DFT results

| Crystal | Space group | Theory | Result | lab value |
|---|---|---|---|---|
| TlTiVO5 | P212121 | r²SCAN+U | theoretical direct band gap 2.36 eV | - |
| orthorhombic GdScO3 | - | DFT-HSE06 | theoretical direct band gap 6.19 eV; theoretical band gap including spin-orbit coupling 6.16 eV | - |
| Hg2Zn3Se5 | P21 | DFT-HSE06 | theoretical direct band gap 1.32 eV | - |
| Ca3Ti2O7 | Cmc21 | HSEsol | theoretical direct band gap 4.11 eV; density 3.93 g/cm^3; signed distance to the hull of all other phases (positive above) 7 meV per atom | band gap 3.94 eV (single crystal, 300 K, optical absorption), density 3.75 g/cm³ (annealed at 1200 C) |